[r2SCAN0] CsBF4 (P4/nbm): E_form = -3.33 eV/atom [experimental value: CsBF4 (Pnma): formation enthalpy = -1888 kJ/mol (298.15 K, National Bureau of Standards critical evaluation of thermochemical measurements)]